DFT results

crystal; symmetry; theory; average volume per atom [Å³ per atom]; expt.
Y4FeAg; C2/c; r²SCAN; 26.6; -
monoclinic Cu7Ge3 (copper germanide); C2/m; r²SCAN; 12.8; -
monoclinic Cs2Cd2Te2S; C2/m; r2SCAN+rVV10; 36.9; -
NaYMgCl6; P-31c; r2SCAN+rVV10; 25.0; -
trigonal Sr3Ag2Zn2P4 (strontium silver zinc phosphide); P-3m1; r²SCAN; 22.3; -
Pd15AlSn4; P4/mmm; r²SCAN; 15.7; -
tetragonal Sc-Mg-Ni compound Sc5Mg4Ni; P4/mmm; r²SCAN; 21.8; -
trigonal BiTiSbO6; P-31c; r²SCAN; 13.1; -
trigonal AcFePoO6; P-31c; r2SCAN+U; 15.0; -
tetragonal Zr-Ru-Zn compound Zr5Ru4Zn; P4/mmm; r²SCAN; 17.5; -
tetragonal Zr-Nb-Zn compound Zr4NbZn3; P4/mmm; r²SCAN; 18.9; -
C3H6N6O; P21/c; r2SCAN+rVV10; 9.2; volume 10.22 Å³/atom (295 K, diffraction)